{"compound": "NbTaK₂O₆", "space_group": "P4/mmm", "system": "pressure: 4 GPa", "method": "PBEsol", "volume per atom [A^3/atom]": 12.4}
{"compound": "Sr2ZrSnO6", "space_group": "I4/m", "system": "-1% biaxial strain in the (110) plane", "method": "PBEsol", "volume per atom [A^3/atom]": 13.3}
{"compound": "rocksalt gallium mononitride", "space_group": "Fm3̄m", "method": "PBE+D2", "volume per atom [A^3/atom]": 9.6, "measured": "GaN (P63mc): volume = 11.52 Å³/atom (diffraction)"}
{"compound": "Ti₂BiKO₆", "space_group": "Fm3̄m", "system": "pressure: 8 GPa", "method": "PBE", "volume per atom [A^3/atom]": 11.6}
{"compound": "InNiAuMn", "space_group": "P4̄3m", "method": "PBEsol", "volume per atom [A^3/atom]": 15.4}
{"compound": "GaInAl₂O₆", "space_group": "P6̄m2", "method": "PBEsol", "volume per atom [A^3/atom]": 11.0}
{"compound": "bcc molybdenum", "method": "PBEsol+SOC", "volume per atom [A^3/atom]": 15.3, "measured": "volume = 15.57 Å³/atom (diffraction)"}
{"compound": "In₄ISe₂S", "space_group": "Cm", "method": "LDA", "volume per atom [A^3/atom]": 27.4}
{"compound": "cubic SbNa3", "space_group": "Fm-3m", "method": "PBE+D3(BJ)", "volume per atom [A^3/atom]": 25.0, "measured": "SbNa3 (P63/mmc): volume = 29.48 Å³/atom (diffraction)"}
{"compound": "MgZnO2", "space_group": "Pm", "system": "-2.25% biaxial strain in the (001) plane", "method": "PBE", "volume per atom [A^3/atom]": 12.0}
{"compound": "NbSc₂SrO₆", "space_group": "R32", "method": "PBEsol", "volume per atom [A^3/atom]": 12.6}
{"compound": "CoMoNb", "space_group": "Ima2", "method": "LDA", "volume per atom [A^3/atom]": 14.1}
{"compound": "ordered Ga₀.₇₅Al₀.₂₅N", "space_group": "P3m1", "system": "biaxially strained by +3% in the (0001) plane", "method": "r2SCAN", "volume per atom [A^3/atom]": 11.6}
{"compound": "ordered Cd₀.₅Zn₀.₅Te", "space_group": "P3m1", "system": "biaxially strained by +0.8% in the (0001) plane", "method": "PBEsol", "volume per atom [A^3/atom]": 31.1}
{"compound": "aluminum orthoniobate", "space_group": "Imm2", "system": "biaxially strained by +1% in the (001) plane", "method": "PET-MAD-S 1.6 (machine-learned potential)", "volume per atom [A^3/atom]": 16.7}
{"compound": "W₃Ge₂Si₄", "space_group": "Cm", "method": "PET-OMat-S (machine-learned potential)", "volume per atom [A^3/atom]": 14.2}